Formula & Symmetry & Case & Method & Result & experiment \\
\hline
Cu2SnS3 & Cc & (010) surface, 16.9 Å film & DFT-r2SCAN & valence band maximum below the vacuum level 4.89 eV & Cu2SnS3 (Cc): ionisation energy = 5.18 eV (powder, photoemission yield spectroscopy) \\
MnRuP2 & Pmn21 & (100) surface, 7.4 Å film & MACE-MPA-0 (machine-learned potential) & surface energy per unit area 1.51 J m-2 & - \\
intermetallic NiFe & #166 & - & DFT-PBE & electronic density of states near the Fermi level (within about 0.2 eV) 0.876 states/eV per atom; Fermi-surface average of vF 3.574 10⁵ m/s; spin polarisation of the electronic states near the Fermi level -52.15 %; maximum spin magnetic moment on a single atom 2.461 Bohr magnetons & Fe0.5Ni0.5 (alloy, Fm-3m): ordered moment = 2.6 μB (for Fe, neutron diffraction and magnetometry) \\
CdPbSeTe & #156 & - & DFT-PBEsol & volume 36.4 Å³ per atom & - \\